DFT results

* AlSSi in R-3m, under 1 GPa pressure: optB88-vdW mean atomic volume 21.6 Å3/atom
* GeSi3 in Cmcm, -0.75% biaxial strain in the (001) plane: PET-MAD-S 1.6 (machine-learned potential) mean atomic volume 20.5 Å3/atom
* Sr2Mg2SiGe in P4mm: SCAN mean atomic volume 25.8 Å3/atom
* Cd2La3Sn2 in Immm: AM05 mean atomic volume 29.8 Å3/atom
* C2CsO2 in C2/m: PBEsol mean atomic volume 18.7 Å3/atom
* PtCoO2 in R-3m, at 15 GPa: PBEsol mean atomic volume 9.6 Å3/atom
* KP2Pt2 in I4/mmm: PBEsol mean atomic volume 21.2 Å3/atom
* Li2Se2SnSrTe2 in Fmm2: r²SCAN mean atomic volume 28.8 Å3/atom
* β-H3RbSi: PBEsol mean atomic volume 16.9 Å3/atom
* Ir2In2B in C2/m: N12 mean atomic volume 15.6 Å3/atom
* TiNBr in R-3m: rVV10 mean atomic volume 16.6 Å3/atom; vs experimental value: TiNBr (Pmmn): volume 18.26 Å³/atom (diffraction)
* Mo2S2Se4W in Cm, +1.2% [010] uniaxial strain: optB88-vdW mean atomic volume 20.5 Å3/atom
* MoS6TaTi in P3m1: r2SCAN+D3(BJ) mean atomic volume 18.7 Å3/atom
* NbAgCo2Ni2 in Imm2: LDA (remark: doubtful) mean atomic volume 11.8 Å3/atom
* C3CdMg2N6 in C2/m: PET-OMAD-S (machine-learned potential) mean atomic volume 11.5 Å3/atom
* FeLa2MnO6 in R-3: HISS mean atomic volume 11.7 Å3/atom